| Formula | Symmetry | Case | lab value | Theory | Result |
|---|---|---|---|---|---|
| GaAl3Te4 | P3m1 | - | - | r²SCAN+rVV10 | calculated density 4.43 g/cm3; signed distance to the hull of all other phases (positive above) 4 meV per atom; E_coh per atom 3.47 eV/atom |
| Ce3(PO4)4 | #154 | - | - | r2SCAN | net spin moment 0.0 μB/atom |
| Ca9Sb2(BO3)3As | #193 | - | - | r2SCAN | bulk modulus K 68 GPa |
| Mo2Pd | P-1 | no spin | - | r2SCAN | formation energy per atom 0.0 eV/atom |
| Cs8(N3)7(OH) | #25 | - | - | HSE06 | bandgap calculated with spin–orbit coupling (SOC) 4.85 eV |
| Hf2TiN3 | #164 | - | - | r2SCAN | modulus of elasticity in shear 176 GPa; Young's modulus 435 GPa |
| Zr4Fe7Si | #166 | - | - | r2SCAN | modulus of elasticity in shear 84 GPa; Young's modulus 208 GPa |
| Co2FeAl(100) surface | #123 | - | - | RPBE | RPBE ΔE_ads(*H) -0.53 eV; RPBE ΔE_ads(*N) -0.77 eV; ΔE_H* − ΔE_N* (RPBE) 0.24 eV |
| Cd14GeTe16 | #111 | - | - | r²SCAN+rVV10 | formation energy per atom -0.5 eV/atom |
| Ti7Cd2Ga2B8(010) surface | #31 | - | - | r2SCAN | vacuum work function 4.5 eV |
| Sb2O5 (diantimony pentoxide) | #15 | - | Sb2O5 (phase not stated): band gap 3.0 eV (anodic passive film on the metal) | r2SCAN | computed band gap E_g 1.4 eV |
| YIrAl2 | #63 | - | - | r2SCAN | average vacancy-set energy 2.10 eV |
| YbZrS3 | #148 | neutral missing S atom | - | r²SCAN+rVV10 | M_tot(with vacancy) − M_tot(pristine) 0.00 μ_B |
| YMg2Au | #63 | - | - | r2SCAN | calculated density 6.10 g/cm3; signed distance to the hull of all other phases (positive above) 13 meV per atom; E_coh per atom 3.29 eV/atom; total DOS at the Fermi energy 0.58 per eV per atom |
| TlScHf2N2(10-12) surface | #194 | - | - | LDA | surface energy 1.9 J/m² |
| Sc(SH)S | I41md | - | - | HSEsol | computed band gap E_g 2.9 eV |
| K2Ge2O5 | P21/c | - | - | r2SCAN | self-trapping energy for holes 1.00 eV; depth of the hole polaron level 2.23 eV |
| SnSbTe3(0001) surface | #160 | - | - | r2SCAN | surface energy 0.1 J/m² |
| LiMnPtSn | #216 | - | - | r2SCAN | site magnetic moment (max.) 4.10 μ_B; magnetic polarization J 0.75 T; absolute spin polarisation at the Fermi level 19 %; energy gain of the FM state over the most stable alternative spin configuration 42 meV per magnetic atom |
| NaWO3 | #2 | - | - | r2SCAN | bulk modulus K 134 GPa |
| LaScSb | I4/mmm | - | - | r2SCAN | average volume per atom 29 A^3/atom |
| Pb3MgSe4 | #166 | - | - | HSE06 | computed minimum direct band gap 0.88 eV; bandgap calculated with spin–orbit coupling (SOC) 0.30 eV |
| LiCa2IBr2ClF(101) surface | #11 | - | - | r²SCAN+rVV10 | surface energy 0.2 J/m² |
| alpha-molybdic oxide | #62 | - | band gap 3.2 eV (orthorhombic alpha-MoO3) | HSE06+D3 | computed band gap E_g 3.4 eV |